DFT results

r²SCAN+D3(BJ) gives zirconium trisulfide (P2₁/m) a density of 3.744 g/cm³, a mean distance to the nearest neighbour of 2.332 Å, a lattice constant a of 5.135 Å, a lattice constant b of 3.632 Å, a lattice constant c of 8.984 Å and a β of the conventional cell of 97.27 °. Experiment gives it a density of 3.66 g/cm³ (monoclinic, 298 K) and a = 5.12, b = 3.62, c = 8.98 Å (powder X-ray diffraction, on the paper's own axes). PBEsol predicts that Ni₂In₃ (P3̄m1) has a density of 8.896 g/cm³, a mean distance to the nearest neighbour of 2.614 Å, a lattice constant a of 4.344 Å, a lattice constant c of 5.275 Å and a mean distance from the Ni site to its 11 nearest neighbours of 2.738 Å. Measurements on Ni2In3 (P-3m1) find a = 4.39, c = 5.3 Å (δ', D5_13). PBE gives L12 Pt3In (Pm-3m) a density of 17.52 g/cm³, a mean distance to the nearest neighbour of 2.863 Å, a lattice constant a of 4.049 Å and a mean distance from the In site to its 12 nearest neighbours of 2.863 Å. Measurements on it find a density of 18.33 g/cm³ (yixunite, given as specific gravity) and a = 3.99 Å (Cu3Au type). PBE predicts that ZrSi₂Ge₃ (P3m1) has a density of 4.182 g/cm³, a mean distance to the nearest neighbour of 2.465 Å, a lattice constant a of 3.996 Å, a lattice constant c of 10.49 Å and a mean distance from the Zr site to its 4 nearest neighbours of 2.664 Å. r2SCAN predicts that palladium(II) sulfide (P6₃/mmc) has a density of 7.074 g/cm³, a mean distance to the nearest neighbour of 2.533 Å, a lattice constant a of 3.604 Å, a lattice constant c of 5.778 Å and a mean distance from the S site to its 6 nearest neighbours of 2.533 Å. When PdS (tetragonal, P42/m) is measured, the density is 6.6 g/cm³ (298.15 K). PBEsol predicts that CdCu₃Sn₂O₈ (Imm2) has a density of 6.526 g/cm³, a mean distance to the nearest neighbour of 2.018 Å, a lattice constant a of 5.785 Å, a lattice constant b of 6.190 Å, a lattice constant c of 9.500 Å and a mean distance from the Cu site to its first shell of neighbours of 2.112 Å. PBE gives Sb4Al2P3As3 (P3m1) a density of 3.788 g/cm³, a mean distance to the nearest neighbour of 2.555 Å, a lattice constant a of 3.897 Å, a lattice constant c of 28.62 Å and a mean distance from the Sb site to its 4 nearest neighbours of 2.981 Å. r2SCAN gives NbMo (Pm3̄m) a density of 9.399 g/cm³, a mean distance to the nearest neighbour of 2.788 Å, a lattice constant a of 3.219 Å and a mean distance from the Nb site to its 8 nearest neighbours of 2.788 Å. PBEsol predicts that sodium (Im3̄m) has a density of 1.065 g/cm³, a mean distance to the nearest neighbour of 3.598 Å, a lattice constant a of 4.155 Å and a mean distance from the Na site to its 8 nearest neighbours of 3.598 Å. When it is measured, the density is 0.968 g/cm³ (bcc, 293 K) and a = 4.291 Å (bcc, 293 K). PBE predicts that PdCuIn4 (I422) has a density of 8.463 g/cm³, a mean distance to the nearest neighbour of 2.822 Å, a lattice constant a of 6.726 Å, a lattice constant c of 5.459 Å and a mean distance from the Pd site to its 10 nearest neighbours of 2.841 Å. PBEsol predicts that Ag₂BeSiO₄ (Pc) has a density of 5.933 g/cm³, a mean distance to the nearest neighbour of 1.813 Å, a lattice constant a of 5.123 Å, a lattice constant b of 5.124 Å, a lattice constant c of 8.473 Å and a β of the conventional cell of 127.1 °. PBE+D3(BJ) gives SbTe (Fm3̄m) (started as rocksalt) a density of 6.828 g/cm³, a mean distance to the nearest neighbour of 3.118 Å, a lattice constant a of 6.237 Å and a shortest distance from Sb to another atom of 3.118 Å.